| Compound | Space group | Method | Remark | Volume per atom [Å^3/atom] | experimental value |
|---|---|---|---|---|---|
| orthorhombic Sn3SiGe4 | Amm2 | GGA-PBE | - | 22.5 | - |
| CsCl-type AgLi | Pm-3m | GGA-PBEsol | - | 15.2 | volume 15.90 Å³/atom (diffraction) |
| rock salt scandium mononitride | - | GGA-PBE | - | 11.5 | volume 10.94 Å³/atom (diffraction) |
| tetragonal CaPd2Si2 | I4/mmm | MACE-MPA-0 (machine-learned potential) | - | 17.7 | - |
| rock salt tin monotelluride | Fm-3m | GGA-PBE | - | 32.7 | volume 31.55 Å³/atom (diffraction) |
| face-centered cubic iridium | - | SevenNet-0 (machine-learned potential) | - | 14.6 | volume 14.15 Å³/atom (diffraction) |
| orthorhombic dicalcium cuprate | Immm | DFT-LDA | - | 11.8 | volume 12.56 Å³/atom (diffraction) |
| 1T-tin(IV) selenide | P-3m1 | MACE-MPA-0+D3(BJ) (machine-learned potential) | - | 25.8 | volume 25.73 Å³/atom (diffraction) |
| tetragonal SnPb3Se2Te2 | I4/mmm | DFT-LDA | - | 29.4 | - |
| Sc6InSnC2 | Fm-3m | GGA-PBE | - | 18.8 | - |
| monoclinic Hf2ZrTiS8 | P2/m | PBE+D3(BJ) | - | 20.9 | - |
| ScIn3O6 | R32 | GGA-PBEsol | - | 12.5 | - |
| tetragonal CaZnCd2O4 | P-42m | r2SCAN meta-GGA | - | 15.4 | - |
| tetragonal Lu2Si4TaNbO16 | P-4m2 | GGA-PBE | - | 11.1 | - |
| rhombohedral LaScBiAlO6 | R3 | MACE-MPA-0 (machine-learned potential) | - | 13.3 | - |
| Zn3S2Se | Imm2 | PET-MAD-S 1.6+D3(BJ) (machine-learned potential) | - | 20.3 | - |
| monoclinic Hf2ZrS4Se2 | Cm | DFT-LDA | - | 21.7 | - |
| zinc blende magnesia | - | GGA-PBE | - | 12.2 | MgO (Fm-3m): volume 9.34 Å³/atom (300 K, diffraction) |
| orthorhombic HfTiSi2 | Pmc21 | GGA-PBE | - | 16.1 | - |
| tetragonal dinickel boride | I4/mcm | PET-OMat-S (machine-learned potential) | - | 8.7 | volume 8.82 Å³/atom (diffraction) |
| trigonal CdHgSe2 | P3m1 | PET-OMat-S (machine-learned potential) | - | 30.4 | - |
| Al3BP4 | P-43m | GGA-PBEsol | - | 18.1 | - |
| rhombohedral CeIr3 | R-3m | r2SCAN meta-GGA | - | 17.8 | volume 17.65 Å³/atom (diffraction) |
| rhombohedral CdZnSnGeO6 | R3 | GGA-PBEsol | doubtful: it relaxed to a cell whose proportions differ from the given one's by over 8% | 11.7 | - |